Calculated properties

- MgCd₂MoO₆ [No. 146]: r²SCAN formation enthalpy -1.95 eV per atom
- InSeCl [P21/m]: r2SCAN+rVV10 m*_DOS,e 0.96 mₑ, electron effective mass in the lightest direction 0.43 mₑ, electron effective mass in the heaviest direction 0.59 mₑ, interband spacing to the next-higher band at the electron band edge 0.00 eV, m*_DOS,h 1.41 mₑ, hole effective mass in the lightest direction 0.33 mₑ
- PbI2 [Pnnm]: r2SCAN+rVV10 (remark: without LO-TO splitting) maximum zone-center phonon frequency (no LO-TO splitting) 113 cm⁻¹; vs measured: PbI2 (layered hexagonal, P-3m1): highest zone-centre phonon = 94.1 cm⁻¹ (film, 300 K, Raman)
- Rb₂CaMg(BO₃)₂ [No. 164]: HSE06 formation enthalpy -2.44 eV per atom